First-principles data

* Ga2AlPAs2 in #156, pressurized to 3 GPa: LAK calculated band-gap energy 1.9 eV
* CeSn in #194: hybrid DFT (HSE06) (remark: doubtful: the cells may be in different spin or electronic states, so their differences needn't come from the stated change) ΔE (vs. I41/amd phase) 357.0 meV atom⁻¹
* Cd3Zn4Te7 in #8: DFT (r2SCAN) harmonic mean of the directional hole effective masses 0.245 m0, G_VRH 19.47 GPa, aggregate Young's modulus Y (VRH) 51.08 GPa, Poisson's ratio (Hill) 0.312, polycrystalline longitudinal sound velocity 3.547 km/s
* Sc3Ir2Cd3 in #189: MACE-MPA-0 (machine-learned potential) softest optical mode frequency at q = 0 (negative if unstable) 65.13 cm^-1
* YInSe3 in R3m: DFT (LDA) volume per atom 27 Å³ per atom
* BaPAs in #11: DFT-PBEsol ΔHf -0.8 eV per atom
* zinc sulfide (ZnS) in #156: DFT (r2SCAN) volume per atom 20 Å³ per atom; vs measured: volume = 19.78 Å³/atom (diffraction)
* MnCo4Pd4 in #139: DFT-PBEsol theoretical density 10.34 g/cm3, mean nearest-neighbor separation 2.486 Å, lattice constant a 7.962 Å, unit-cell edge length c 3.630 Å, avg. NN distance at the Pd site (12 neighbors) 2.654 Å
* CdZn7O8 in P3m1, -2% biaxial strain in the (11-20) plane: hybrid DFT (HSE06) calculated band-gap energy 1.7 eV
* Mg5PdIn in P4/mmm: DFT (LDA) DOS within ~0.2 eV of EF 0.353 states/eV per atom
* SnGe3Te4 in Pmmm: PET-MAD-S 1.6 (machine-learned potential) ΔHf -0.1 eV per atom
* manganese sulfide (MnS) in #136, pressurized to 10 GPa: DFT-PBEsol net magnetization 0.0 μ_B/atom
* Ti4RuCo4Ni in #123: PET-OMat-S (machine-learned potential) ΔHf -0.4 eV per atom
* CaCd5Se6 in #12: M11 calculated lowest direct band-gap energy E_dir 5.924 eV
* ZrGa in Cmcm: DFT-PBEsol DOS within ~0.2 eV of EF 0.608 states/eV per atom, ⟨vF⟩ 4.083 10⁵ m/s
* VTi2Si3C6 in #156, pressurized to 8 GPa: WC volume per atom 11 Å³ per atom
* indium bismuthide (InBi) in #129, -1.2% isotropic strain within the (100) plane: DFT (LDA) (remark: doubtful) DOS within ~0.2 eV of EF 0.273 states/eV per atom, ⟨vF⟩ 6.032 10⁵ m/s
* Be3ZnTe3S in Ima2: hybrid DFT (HSE06) calculated band-gap energy 2.4 eV
* Mn5Pb2Al in #139: DFT (r2SCAN) (remark: doubtful) volume per atom 18 Å³ per atom
* MgAlBr6 in #225: rSCAN (remark: doubtful: it includes the strain energy of another functional's geometry) ΔHf -1.1 eV per atom
* D019 Fe3Ge: DFT (LDA) ΔHf -0.1 eV per atom
* InGaNSb in #156, pressurized to 3 GPa: v2-sregTM DOS within ~0.2 eV of EF 0.259 states/eV per atom
* BaRh3Cu2 in #191: HSEsol calculated band-gap energy 0.0 eV
* V2OF5 in #5, under biaxial strain of -3.6% in the (001) plane, other dimensions fixed: SevenNet-l3i5 (machine-learned potential) strain energy 5.186 meV atom⁻¹, average in-plane normal stress (+ tensile, − compressive) -1.710 GPa
* FePdNi6 in #187: PET-OMat-S (machine-learned potential) bulk modulus B 181 GPa
* BeCd5S2Te4 in P3m1: hybrid DFT (HSE06) effective mass of electrons 0.15 m0
* NaCl-type indium monotelluride, +2% uniaxial strain parallel to [110]: DFT (r2SCAN) optical reflectance for 589 nm light 45.12 %, index of refraction at 589 nm 4.410, extinction coefficient k at 589 nm 1.694, index of refraction at 193 nm 1.271, extinction coefficient k at 193 nm 1.472
* cubic perovskite barium zirconate, input structure in space group P4/mbm: DFT-PBEsol ΔHf -3.4 eV per atom; vs measured: formation enthalpy = -1780 kJ/mol (298 K, Barin's thermochemical tables)
* HfS2Br2 in C2/m, +4.5% biaxial strain in the (001) plane, other dimensions held: HSE06+D3 calculated lowest direct band-gap energy E_dir 2.583 eV, average in-plane normal stress (+ tensile, − compressive) 3.538 GPa
* NbOBrI2 in C2/m, +1% biaxial strain in the (010) plane: MACE-MPA-0+D3(BJ) (machine-learned potential) volume per atom 30 Å³ per atom
* TaPt3 in #221: DFT-PBEsol ΔHf -0.6 eV per atom
* Y3AlN in #221: N12 (remark: without LO-TO splitting) highest phonon wavenumber at q = 0 (without LO–TO splitting) 427 cm^-1